First-principles data

* SrGaSnH (space group P3m1): DFT-PBE volume 22.6 Å^3/atom; vs observed: volume = 22.59 Å³/atom (diffraction)
* HfVTi2O8 (space group Cmmm), -1.6% uniaxial strain along [100]: DFT-PBEsol volume 10.6 Å^3/atom
* GaLiO2 (space group Cmmm): PBEsol+D3(BJ) volume 11.4 Å^3/atom; vs observed: GaLiO2 (Pna21): volume = 10.75 Å³/atom (diffraction)
* In3GaSb4 (space group P-43m): PET-OMat-S (machine-learned potential) volume 34.9 Å^3/atom
* Fe2Pt3Ni3 (space group P4mm), +1% uniaxial strain along [001]: EAM (force field) volume 12.2 Å^3/atom
* Nb2O10TaV (space group Pm), pressurized to 4 GPa: PET-MAD-S 1.6 (machine-learned potential) volume 13.1 Å^3/atom
* YRu3Si2 (space group P6/mmm), -1.5% biaxial strain in the (11-20) plane: DFT (LDA) volume 15.3 Å^3/atom
* L12 Pt3Sn (space group Pm-3m): DFT-r2SCAN volume 16.4 Å^3/atom; vs observed: volume = 16.00 Å³/atom (diffraction)
* Cd5MgS3Se3 (space group P3m1), under biaxial strain of -1% in the (0001) plane: PET-OMAD-S (machine-learned potential) volume 25.8 Å^3/atom
* Ti2NbCo8Cu (space group Pmm2), +1% biaxial strain in the (001) plane: MACE-MPA-0 (machine-learned potential) volume 12.5 Å^3/atom
* MoN5V4 (space group R-3m), pressurized to 8 GPa: rSCAN volume 8.7 Å^3/atom
* NbN (space group Fm-3m): PET-MAD-S 1.6 (machine-learned potential) volume 10.8 Å^3/atom; vs observed: volume = 10.47 Å³/atom (diffraction)
* O3W (space group P1), under biaxial strain of -1.5% in the (001) plane: DFT-PBE volume 16.2 Å^3/atom; vs observed: unstrained O3W (P21/c): volume = 13.24 Å³/atom (diffraction)
* Co2IrNiPt4 (space group P4/mmm): PET-OMat-S (machine-learned potential) volume 14.1 Å^3/atom
* YbIn2Sb2 (space group P-3m1): DFT-r2SCAN volume 31.1 Å^3/atom
* LuAu2In (space group Fm-3m): SevenNet-l3i5 (machine-learned potential) volume 20.8 Å^3/atom; vs observed: volume = 19.84 Å³/atom (diffraction)
* O8TiZr3 (space group P-43m): DFT-PBEsol volume 10.8 Å^3/atom
* CuZr (space group Cm): PET-OMAD-S (machine-learned potential) volume 16.9 Å^3/atom
* Ge3O8Sn5 (space group Cm): rVV10 volume 17.8 Å^3/atom
* LiMn4O8 (space group R-3m), -1% [0001] uniaxial strain: DFT-PBEsol volume 10.5 Å^3/atom; vs observed: unstrained LiMn4O8 (P213): volume = 10.42 Å³/atom (293 K, diffraction)
* GePtW (space group I4mm): DFT-PBE volume 16.1 Å^3/atom
* SiTh (space group P63/mmc): DFT-PBEsol volume 32.5 Å^3/atom; vs observed: SiTh (Pnma): volume = 24.08 Å³/atom (diffraction)
* zinc-blende AlP: PET-MAD-S 1.6+D3(BJ) (machine-learned potential) volume 20.2 Å^3/atom
* Al2Ge2MnRe (space group P-4m2): PET-OMat-S (machine-learned potential) volume 16.0 Å^3/atom
* C3NbTaW (space group P-62m): DFT-PBE volume 11.8 Å^3/atom
* Fe3Co (space group Pm-3m): EAM (force field) volume 11.6 Å^3/atom
* O6Pb2TiZr (space group P4/mmm): PBE+U volume 13.7 Å^3/atom
* BaSrZr2O6 (space group P4/mmm), at 4.5 GPa: DFT-PBEsol volume 14.0 Å^3/atom
* Mo (space group Im-3m), started as Fmmm: revTPSS volume 15.6 Å^3/atom; vs observed: volume = 15.59 Å³/atom (diffraction)
* Ag2Ni3O8Sb (space group R-3m), pressurized to 8 GPa: PET-OMat-S (machine-learned potential) volume 11.5 Å^3/atom
* Ag: EAM (force field) volume 17.1 Å^3/atom; vs observed: volume = 17.05 Å³/atom (293 K, diffraction)
* AsGaInSb (space group R3m), +2% [0001] uniaxial strain: PET-OMat-S (machine-learned potential) volume 30.5 Å^3/atom